Computed values

tetragonal Sr2LaTi2O7 (space group I4mm) by r²SCAN => mean atomic volume 13.0 Å³/atom
Ac3Au3Sb4 (space group I-43d) by r²SCAN => mean atomic volume 28.6 Å³/atom
YRhSi (space group P4/nmm) by r²SCAN => mean atomic volume 18.8 Å³/atom
tetragonal Mn2AsF (space group P4/mmm) by r²SCAN => mean atomic volume 16.0 Å³/atom
BaAgO2 (space group P4/mmm) by r²SCAN => mean atomic volume 18.4 Å³/atom
rhombohedral VCr4Al2C3 (space group R-3m), NM calculation by r²SCAN => mean atomic volume 10.6 Å³/atom
cubic BaLa3Cu4O12 (space group Im-3) by r²SCAN => mean atomic volume 11.6 Å³/atom
orthorhombic NdCrO3 (space group Pnma) by GGA-PBE => mean atomic volume 11.7 Å³/atom; vs experimental value: volume = 11.43 Å³/atom (diffraction)